First-principles data

HSE06+D3 gives HoFeO3 [Pnma, orthorhombic] (remark: 4f levels left out) a calculated smallest direct band-gap energy E_g,dir of 3.63 eV. When HoFeO3 (Pnma) is measured, the band gap is 2.07 eV (orthorhombic GdFeO3-type perovskite, powder, 300 K, UV-Vis-NIR absorption). HSE06 predicts that rutile ZnF2 [P4_2/mnm, tetragonal] has a calculated smallest direct band-gap energy E_g,dir of 6.16 eV. When it is measured, the band gap is 7.0 eV. PBE0 predicts that Cs3Bi2I6Cl3 [P-3m1, trigonal] (using the r2SCAN-rVV10 relaxed structure) has a calculated smallest direct band-gap energy E_g,dir of 3.32 eV. In experiments on Cs3Bi2I6Cl3 (P-3m1), the optical gap is 2.07 eV. HSE06+D3 gives K3Nb2AsSe11 [Cc, monoclinic] a calculated smallest direct band-gap energy E_g,dir of 2.00 eV. mTASK predicts that Y3Ga5O12 [Ia-3d, cubic] (at the r²SCAN equilibrium geometry) has a calculated smallest direct band-gap energy E_g,dir of 5.60 eV. Experimentally, it has a band gap of 6.6 eV (garnet, 298 K). B3LYP predicts that LiF has a calculated smallest direct band-gap energy E_g,dir of 11.73 eV. When LiF (Fm-3m) is measured, the band gap is 13.6 eV (direct). G0W0@HSE06 predicts that Ni3TeO6 [R3, rhombohedral] (using the r2SCAN+U-optimized structure) has a calculated smallest direct band-gap energy E_g,dir of 4.10 eV. When it is measured, the band gap is 2.6 eV (single crystal, optical transmittance). G0W0@r²SCAN, plus r²SCAN's shift by spin-orbit coupling predicts that CsTa3O6(SeO3)2 [P-3m1, trigonal] (at the r²SCAN equilibrium geometry) has a calculated smallest direct band-gap energy E_g,dir of 4.65 eV. QSGW predicts that Rh2O3 [R-3c, rhombohedral] (at the r²SCAN equilibrium geometry) has a calculated smallest direct band-gap energy E_g,dir of 2.60 eV. Experiment gives Rh2O3 (III, Pbca) a band gap of 1.2 eV. DD-RSH-CAM with spin-orbit coupling gives β-RuP4 [P-1] (on the r2SCAN structure) a calculated smallest direct band-gap energy E_g,dir of 1.99 eV. In experiments on it, the band gap is 0.64 eV (h, triclinic, powder, 400 to 550 K, thermal gap, twice the resistivity activation energy, resistivity vs temperature). HSE06 gives Ba2BiInSe5 [Cmc21] a calculated smallest direct band-gap energy E_g,dir of 2.16 eV. r²SCANh gives BaCuSF [P4/nmm] a calculated smallest direct band-gap energy E_g,dir of 2.60 eV. Experimentally, it has a band gap of 3.2 eV (P4/nmm, 298 K, bulk, undoped). B3LYP predicts that Ba2CoWO6 [Fm-3m, cubic] has a calculated smallest direct band-gap energy E_g,dir of 3.75 eV. r²SCAN, corrected for spin-orbit coupling gives Na3As-type Na3Sb a calculated smallest direct band-gap energy E_g,dir of 0.81 eV. In experiments on it, the band gap is 1.1 eV (hexagonal, Na3As type, n-type). rev-vdW-DF2 predicts that antifluorite Li2Se has a calculated smallest direct band-gap energy E_g,dir of 3.39 eV. PBEsol-1/2 gives CdCl2-type CoCl2 [R-3m] (on the r2SCAN+U+rVV10 structure) a calculated smallest direct band-gap energy E_g,dir of 0.38 eV. In the lab, it shows an optical gap of 3.35 eV (single crystal, charge-transfer absorption edge). HSEsol predicts that strontianite (SrCO3) [Pnma] has a calculated smallest direct band-gap energy E_g,dir of 6.43 eV. HSE06 gives K3SmAs2S8 [C2/c, monoclinic] (using the r2SCAN-rVV10 relaxed structure) (remark: 4f levels left out) a calculated smallest direct band-gap energy E_g,dir of 2.90 eV. In the lab, it shows a band gap of 2.2 eV (UV/vis/NIR spectroscopy). PBE gives SeCl4 [C2/c] (remark: it relaxed far from the starting structure) a calculated smallest direct band-gap energy E_g,dir of 3.14 eV. B3LYP predicts that spinel Na2WO4 has a calculated smallest direct band-gap energy E_g,dir of 6.98 eV. HSE06 predicts that orthorhombic PbBr2 has a calculated smallest direct band-gap energy E_g,dir of 4.14 eV. Experimentally, it has an optical gap of 3.93 eV (8 K, two-photon excitation spectroscopy). PBE0 predicts that spinel ZnFe2O4 [Fd-3m, cubic] (using the r2SCAN+U-optimized structure) has a calculated smallest direct band-gap energy E_g,dir of 3.63 eV. In the lab, ZnFe2O4 (Fd-3m) shows a smallest direct gap of 2.3 eV (spinel, optical). HSEsol predicts that sphene (CaTiSiO5) [C2/c, monoclinic] has a calculated smallest direct band-gap energy E_g,dir of 4.89 eV. r²SCAN+rVV10 predicts that tetragonal zircon BiVO4 [I4_1/amd, tetragonal] has a calculated smallest direct band-gap energy E_g,dir of 2.80 eV. revTPSS gives Rb2ZrF6 [P-3m1] a calculated smallest direct band-gap energy E_g,dir of 7.17 eV. r²SCAN0 predicts that Os2Si3 [Pbcn] has a calculated smallest direct band-gap energy E_g,dir of 2.18 eV. In experiments on it, the band gap is 2.3 eV (Ru2Si3 type, orthorhombic, 300 K, direct). r²SCANh gives TiCl4 [P2_1/c, monoclinic] a calculated smallest direct band-gap energy E_g,dir of 4.59 eV. HSEsol predicts that Li3N [P6/mmm, hexagonal] has a calculated smallest direct band-gap energy E_g,dir of 2.29 eV. B3LYP predicts that La4FeSb2S10 [Pbcm, orthorhombic] has a calculated smallest direct band-gap energy E_g,dir of 2.49 eV. rev-vdW-DF2 gives Ag2Nb(S2)(P2S6) [Pnma] a calculated smallest direct band-gap energy E_g,dir of 1.55 eV. revPBE gives beta-KBiSe2 a calculated smallest direct band-gap energy E_g,dir of 1.52 eV. In experiments on KBiSe2 (alloy, Fm-3m), the band gap is 0.84 eV (diffuse reflectance). CAM-B3LYP predicts that In2Te3 [Imm2, orthorhombic] (using the r2SCAN-rVV10 relaxed structure) has a calculated smallest direct band-gap energy E_g,dir of 3.33 eV. Experiment gives In2Te3 (F-43m) a smallest direct gap of 1.14 eV (298 K).